Calculations on orthorhombic NiMn₇ in Pmmm (biaxially strained by +1.5% in the (001) plane) with MEAM (force field) yield an energy relative to the unstrained cell of 1.972 meV/atom and a mean in-plane stress, positive in tension of 1.653 GPa.

When unstrained Ni3P (I-4) is measured, the band gap is 0 eV (a metal, no gap). With DFT (PBEsol), we obtain for Ni3P in I-4 (+1.2% uniaxial strain along [001]) a calculated band gap of 0.0 eV.

Calculations on orthorhombic In₅N₂As₃ in Imm2 with DFT (PBEsol) yield a volume of 22 Å³/atom.

Calculations on tetragonal PdMoTi₂ in P4/mmm with revTPSS yield a density of states within about 0.2 eV of the Fermi level of 0.699 states/eV per atom and a mean Fermi velocity of 3.283 10⁵ m/s.

With HSE06 hybrid DFT, we obtain for monoclinic Cd₄Mg₂Se₄TeS in Cm a calculated smallest direct gap of 2.010 eV and a hole mass (harmonic mean over directions) of 0.396 m_e.

Calculations on rhombohedral MgGaInO₄ in R3m with HSE03 yield a calculated band gap of 3.5 eV.

With r2SCAN meta-GGA, we obtain for tetragonal InCoFe in I4mm an elastic constant C12 of 113.9 GPa, an elastic constant C13 of 96.65 GPa, an elastic constant C33 of 160.4 GPa, an elastic constant C44 of 80.92 GPa, a largest spin moment on one atom of 2.956 μB and an orbital moment of the most magnetic element of 0.077 μB.

Calculations on CaIrO3-type MgSiO₃ (biaxially strained by -1% in the (001) plane) with DFT (PBEsol) yield a median energy of the optical transitions of 13.09 eV, an energy relative to the unstrained cell of 2.912 meV/atom and a mean in-plane stress, positive in tension of -5.330 GPa.

With PET-OMat-S (machine-learned potential), we obtain for monoclinic MnGe₂ in C2/m an energy of formation of 0.0 eV/atom.

Calculations on cubic SnSc₃ in Pm3̄m with r2SCAN meta-GGA yield a lattice constant a of 4.509 Å, a density of 4.593 g/cm³ and a mean distance to the nearest neighbour of 3.188 Å.

With MACE-MPA-0 (machine-learned potential), we obtain for orthorhombic Bi₂S₃ in Pccn (biaxially strained by +1.6% in the (001) plane) an energy relative to the unstrained cell of 2.210 meV/atom and a mean in-plane stress, positive in tension of 0.718 GPa.

Calculations on hexagonal CoNi₃ in P6₃/mmc with DFT-LDA yield a volume of 10 Å³/atom.

With SOGGA, we obtain for K2TaAlO6 in Fm-3m a density of states within about 0.2 eV of the Fermi level of 0.593 states/eV per atom.

With BEEF-vdW, we obtain for HfTi2Ta2N5 in R-3m (on the lattice of HfTi2Mo2N5) (remark: doubtful) a density of states within about 0.2 eV of the Fermi level of 0.380 states/eV per atom.

With evGW0@r2SCAN, we obtain for tetragonal PbCa₂O₄ in I4/mmm (using the Ca₂ZrO₄ cell parameters) a calculated smallest direct gap of 3.591 eV.

Calculations on tetragonal SnGe₄Se₃Te₂ in I4mm with DFT-LDA (remark: doubtful: it includes the strain energy of another functional's geometry) yield an energy of formation of -0.2 eV/atom.

With PBEsol+SOC, we obtain for hexagonal FeHfAs in P6̄2m (remark: not the ground state) a density of states within about 0.2 eV of the Fermi level of 0.565 states/eV per atom, a largest spin moment on one atom of 1.133 μB and a largest orbital moment on one atom, in size of 0.043 μB.

Calculations on tetragonal Ni₃Co₃IrMo in P4̄m2 with v2-sregTM yield a density of states within about 0.2 eV of the Fermi level of 1.050 states/eV per atom, a spin polarisation near the Fermi level of -23.49 % and a largest spin moment on one atom of 1.214 μB.

With r2SCAN meta-GGA, we obtain for trigonal PtLaSbO₆ in P3̄1m a mean electron mass of 0.65 m_e.

Calculations on monoclinic Ni₂GeSi in P2₁ with LAK yield a density of states within about 0.2 eV of the Fermi level of 0.344 states/eV per atom.

With r2SCAN meta-GGA, we obtain for orthorhombic In₄AgCuAu₂Te₈ in Amm2 (biaxially strained by +2% in the (001) plane) an energy relative to the unstrained cell of 3.554 meV/atom and a mean in-plane stress, positive in tension of 0.864 GPa.

In experiments on unstrained LiIO3 (P63), the volume is 13.44 Å³/atom (diffraction). With MACE-MPA-0 (machine-learned potential), we obtain for alpha-LiIO₃ (uniaxial strain ∥ [0001]: +2%) a volume of 14 Å³/atom.

With DFT (PBEsol), we obtain for FeCo8 in I4/mmm (+2% uniaxial strain along [110]) a mean transverse strain of -0.698 %.

Calculations on tetragonal CrNbF₆ in P4/mmm (using the NbMoF₆ cell parameters) with vdW-DF-cx yield a density of states within about 0.2 eV of the Fermi level of 0.782 states/eV per atom, a spin polarisation near the Fermi level of 38.30 % and a largest spin moment on one atom of 3.553 μB.

With PET-MAD-S 1.6 (machine-learned potential), we obtain for rhombohedral TiTaSi₂ in R3̄m (remark: without LO-TO splitting) a top optical phonon of 401 cm-1.

Calculations on triclinic InTeF in P1̄ with PET-MAD-S 1.6+D3(BJ) (machine-learned potential) yield a bulk modulus of 19 GPa.

With SevenNet-l3i5 (machine-learned potential), we obtain for rhombohedral UNaSe₄ in R3̄m (remark: doubtful: it relaxed to a cell whose proportions differ from the given one's by over 8%) a lowest optical phonon at the zone centre (negative if imaginary) of 42.11 cm⁻¹.

With r2SCAN meta-GGA, we obtain for cubic VSi in P2₁3 a density of states within about 0.2 eV of the Fermi level of 0.447 states/eV per atom, a shear modulus (Hill average) of 85.46 GPa, a Young's modulus (Hill average) of 222.9 GPa, an elastic constant C11 of 317.0 GPa, an elastic constant C12 of 126.4 GPa and an elastic constant C44 of 79.47 GPa.

With DFT (PBEsol), we obtain for trigonal GaAl₃N₄ in P3m1 (remark: without LO-TO splitting) a top optical phonon of 806 cm-1.

Calculations on monoclinic Ni₂PtCoSi₄ in Pm (uniaxial strain ∥ [100]: -1%) with GFN1-xTB (tight binding) (remark: doubtful: it relaxed to a cell whose proportions differ from the given one's by over 8%) yield a volume of 14 Å³/atom.

As measured, unstrained HfO2 (P21/c) has a volume of 11.53 Å³/atom (diffraction). With SevenNet-0 (machine-learned potential), we obtain for HfO2 in Pbcn (+1.5% uniaxial strain along [001]) a volume of 13 Å³/atom.

With DFT (PBEsol), we obtain for Co2Pt2Ni3Al7 in P4/mmm (-2% biaxial strain in the (001) plane) a volume of 12 Å³/atom.